Simulation summary

Crystal	Symmetry	Case	Functional	Remark	Result	experimental value
monoclinic LuScTa₂O₈	C2	-1% (001) biaxial strain	DFT (PBE)	-	unit-cell parameter a 6.804 Å; unit-cell parameter b 10.74 Å; lattice parameter c 5.018 Å; calculated density 8.464 g cm⁻³; nearest-neighbor distance averaged over all atoms 1.959 Å; shortest O–X distance (X in the first shell) 1.875 Å	-
trigonal IrCoNiAl₃	P3m1	-	DFT (PBE)	-	mean atomic volume 12.7 Å³/atom	-
monoclinic H₂CuSiO₄	Pm	-	MACE-MPA-0 (machine-learned potential)	-	frequency of the lowest Γ-point optical mode (negative values denote imaginary frequencies) 134.3 1/cm	-
monoclinic CrAsPO₇	P2₁	-	r2SCAN meta-GGA	-	maximum local spin moment 2.100 μB	-
tetragonal TiO₂	P4₂/nmc	keeping the HfO₂ lattice	GW (G0W0 from PBE)	-	calculated bandgap energy 2.85 eV	unstrained TiO2 (phase not stated): band gap = 3.05 eV (at T above 800 K)
BiSbTe₃	-	ultrathin sheet, +3.2% equibiaxial in-plane strain	DFT-LDA	-	average in-plane stress (tensile positive) 2.201 N/m	-
Hf3TiN4	Cmmm	-	PW91	doubtful: it includes the strain energy of another functional's geometry	formation enthalpy -1.77 eV atom⁻¹	-
In₂GaSe₃	-	ultrathin sheet, uniaxially strained by +1% along a shortest lattice vector, transverse dimensions unchanged	HSE06@PBE	-	calculated minimum vertical band gap 2.445 eV	-
hexagonal TiB₂	-	-	DFT (PBEsol)	-	mean atomic volume 8.4 Å³/atom	volume = 8.59 Å³/atom (diffraction)
rhombohedral Fe₅Pd₃Pt₂	R3̄m	-	MACE-MPA-0 (machine-learned potential)	-	elastic stiffness c11 228.1 GPa; elastic stiffness c12 162.3 GPa; elastic stiffness c13 87.78 GPa; elastic stiffness c33 266.8 GPa; elastic stiffness c44 -26.89 GPa	-
orthorhombic InAgAu₂Sn₂	Immm	-	DFT (PBEsol)	-	calculated density 11.19 g cm⁻³; nearest-neighbor distance averaged over all atoms 2.848 Å; unit-cell parameter a 4.025 Å; unit-cell parameter b 4.093 Å; lattice parameter c 15.39 Å; mean distance between the silver site and the 8 closest atoms 2.896 Å	-
monoclinic HfPtSe₄	P2/m	-	PET-MAD-S 1.6+D3(BJ) (machine-learned potential)	-	formation enthalpy -0.90 eV atom⁻¹	-
YScInN3	P3m1	-	DFT (PBE)	-	static k value 50.7	-
In3GaAs4	R3m	-	HSE06+D3(BJ)-ATM	-	calculated bandgap energy 0.35 eV	In3GaAs4 (alloy, F-43m): band gap = 0.57 eV (13 K, photoluminescence)
AgIn	Pm-3m	-	optB88-vdW	-	calculated bandgap energy 0.00 eV	-
orthorhombic CdCaH₂F₂	Cmmm	-	vdW-DF-C09	-	mh* (harmonic average over directions) 1.998 mₑ	-
tetragonal SrPbAl₄Te₈	P422	-	PET-MAD-S 1.6 (machine-learned potential)	without LO-TO splitting	maximum zone-center phonon frequency (no LO-TO splitting) 362 1/cm	-
triclinic CaCd₂ZnO₄	P1	-	HSE06@PBE	-	calculated bandgap energy 2.06 eV	-
2H-Si	-	-	HSE06 hybrid DFT	-	calculated bandgap energy 1.05 eV	band gap = 1.2 eV (4-layer polytype, optical transmission)
wurtzite CdO	-	-	DFT (PBE)	-	frequency of the lowest Γ-point optical mode (negative values denote imaginary frequencies) 59.20 1/cm	-
rhombohedral CdMnO₂	R3̄m	at p = 15 GPa	DFT-LDA	-	magnetic moment per atom 1.24 μB per atom	-
orthorhombic ordered Zn₀.₅Cd₀.₅Se₀.₇₅Te₀.₂₅	Pmm2	-	PBE+D3(BJ)	doubtful: it includes the strain energy of another functional's geometry	formation enthalpy -0.51 eV atom⁻¹	-
cubic Ge	Pm3̄m	at p = 10 GPa	DFT (PBE)	-	elastic stiffness c44 8.89 GPa	-
wurtzite GaAs	P6₃mc	-	DFT (PBEsol)	-	frequency of the lowest Γ-point optical mode (negative values denote imaginary frequencies) 52.93 1/cm	-
rhombohedral Ru₄Pb₃Si	R3	-	PET-OMat-S (machine-learned potential)	-	elastic stiffness c44 20.05 GPa; Poisson's ratio from the Hill-averaged bulk and shear moduli 0.376; polycrystalline P-wave velocity 3.563 km/s; transverse wave speed cT in a polycrystalline solid 1.590 km/s; Debye temperature from elastic constants 203.6 K	-
rhombohedral PbSi₄C₅	R3m	-	PET-MAD-S 1.6 (machine-learned potential)	-	formation enthalpy 0.20 eV atom⁻¹	-
MnP-type NiSi	-	+0.8% (001) biaxial strain	DFT (PBEsol)	doubtful: the k-mesh, or the interpolation on it, may be too coarse	average DOS within approximately ±0.2 eV of the Fermi level 0.260 states/eV per atom	-
orthorhombic InAs	Immm	-	PBE+D4	-	mean atomic volume 23.0 Å³/atom	InAs (F-43m): volume = 27.79 Å³/atom (diffraction)
monoclinic BaNCSCl	P2₁/m	ε_[010] = +1.5%, uniaxial	PET-OMat-S+D3(BJ) (machine-learned potential)	-	mean atomic volume 23.3 Å³/atom	unstrained BaNCSCl (P21/m): volume = 23.32 Å³/atom (diffraction)
CdMgGa4O8	F-43m	+2% biaxial strain in the (001) plane, other dimensions held	PBE+D3	-	conduction-band effective mass 0.23 mₑ	-
cubic Ag₂S	Pn3̄m	-	r2SCAN meta-GGA	-	formation enthalpy -0.08 eV atom⁻¹	Ag2S (α): formation enthalpy = -32.59 kJ/mol (298.15 K)
BiSb₃S₆	-	ultrathin sheet	HSE06 hybrid DFT	-	calculated bandgap energy 2.28 eV	-